Simulation summary

compound & space group & case & functional & remark & result & experiment \\
\hline
NbFeCaBaO$_{6}$ & F$\bar{4}$3m, no. 216 & - & DFT (PBE) & not the ground state; doubtful & formation energy -2.45 eV per atom & - \\
NbZr$_{2}$HfO$_{8}$ & Pmm2, no. 25 & +3.6% biaxial strain in the (001) plane, other dimensions held & DFT (PBE) & - & energy relative to the unstrained cell 47.60 meV/atom; mean in-plane stress, positive in tension 17.88 GPa & - \\
NiCoO$_{4}$ & - & two-dimensional crystal, -2% uniaxial strain along a shortest lattice vector & HSE06 hybrid DFT & - & largest spin moment on one atom 0.997 μB & - \\
InPtLaSi$_{2}$ & Pmm2, no. 25 & - & DFT (PBE) & - & lattice constant a 4.375 Å; lattice constant b 4.532 Å; lattice constant c 10.39 Å; density 8.139 g/cm³; mean distance to the nearest neighbour 2.662 Å; shortest distance from Si to its first shell of neighbours 2.430 Å & - \\
β′-AgMg & - & +3% biaxial strain in the (001) plane, other dimensions held & DFT (PBE) & - & mean distance to the nearest neighbour 2.945 Å; shortest distance from Mg to its first shell of neighbours 2.945 Å; longest distance from Mg to its first shell of neighbours 2.945 Å & - \\
ordered Ge$_{0.125}$Si$_{0.875}$ & Pmm2, no. 25 & +3% shear strain between [100] and [010] & r2SCAN meta-GGA & - & calculated smallest direct gap 0.763 eV & - \\
Al$_{2}$In$_{6}$N$_{7}$P & Cm, no. 8 & - & DFT (PBE) & - & lattice constant a 24.11 Å; lattice constant b 3.518 Å; lattice constant c 6.131 Å; density 5.757 g/cm³; mean distance to the nearest neighbour 2.096 Å; β of the conventional cell 104.7 ° & - \\
GST124 (GeSb$_{2}$Te$_{4}$) & - & two-dimensional crystal & DFT-LDA & - & calculated smallest direct gap 0.512 eV & - \\
SnTiPb$_{2}$O$_{6}$ & Amm2, no. 38 & - & PW91 & - & calculated smallest direct gap 2.249 eV & - \\
TaTi & P3m1, no. 156 & at 6 GPa & DFT (PBEsol) & - & calculated band gap 0.00 eV & - \\
Al$_{3}$Ga$_{2}$P$_{3}$As$_{2}$ & R3m, no. 160 & +0.75% biaxial strain in the (0001) plane & PBEsol+D3 & - & calculated band gap 1.18 eV & - \\
In$_{9}$ScLa$_{2}$ & P$\bar{3}$m1, no. 164 & +3% biaxial strain in the (0001) plane & DFT (PBE) & - & density of states within about 0.4 eV of the Fermi level 0.518 states/eV per atom & - \\
L11 CuNi & - & - & DFT (PBEsol) & doubtful & density of states within about 0.2 eV of the Fermi level 0.842 states/eV per atom; spin polarisation near the Fermi level -13.89 % & - \\
silicon carbide (SiC) & P3m1, no. 156 & - & r2SCAN+rVV10 & - & calculated band gap 0.00 eV & SiC (4H, P63mc): band gap 3.2 eV (scanning tunnelling spectroscopy) \\
In$_{2}$Ca$_{3}$P$_{4}$ & Pnnm, no. 58 & - & SevenNet-0 (machine-learned potential) & - & volume 24.2 Å³ per atom & - \\
Ga$_{2}$InAlS$_{6}$ & R3, no. 146 & +1.5% uniaxial strain along [11-20] & DFT-LDA & - & mean electron effective mass 0.11 electron masses & - \\
NbSc$_{2}$SrO$_{6}$ & R32, no. 155 & - & DFT (PBE) & - & density 4.648 g/cm³; mean distance to the nearest neighbour 2.014 Å; lattice constant a 5.692 Å; lattice constant c 14.00 Å; mean distance from the Nb site to its 3 nearest neighbours 1.939 Å & - \\
VW2CN2 & Cm & +3% biaxial strain in the (010) plane & DFT (PBE) & - & volume 10.3 Å³ per atom & - \\
NbO₆Rb₂Ta & Fm3̄m & - & DFT (PBEsol) & - & Poisson's ratio (Hill average) 0.232; longitudinal speed of sound in a polycrystal 7.264 km/s; transverse speed of sound in a polycrystal 4.292 km/s; elastic Debye temperature 601.2 K & - \\
CuAg$_{3}$I$_{4}$ & P$\bar{4}$3m, no. 215 & - & DFT (PBE) & - & mean electron effective mass 0.17 electron masses & - \\
CrInO$_{3}$ & R3c, no. 161 & - & DFT-LDA & - & largest spin moment on one atom 3.014 μB & CrInO3 (Pnma): ordered moment 2.5 μB (for Cr, 1.5 K, neutron powder diffraction) \\
tetragonal zinc phosphide & - & +1% biaxial strain in the (100) plane & PBE0@PBE & - & calculated smallest direct gap 1.713 eV & unstrained Zn3P2 (P42/nmc): band gap 1.5 eV (300 K, direct) \\
InGaO3 & C2/m & - & WC & - & calculated band gap 1.38 eV & band gap 3.3 eV (β-Ga2O3 type, approximate) \\
Sn$_{2}$Cu$_{3}$Au$_{3}$ & Pmm2, no. 25 & - & MACE-MPA-0 (machine-learned potential) & without LO-TO splitting & highest zone-center phonon frequency 181 cm⁻¹ & - \\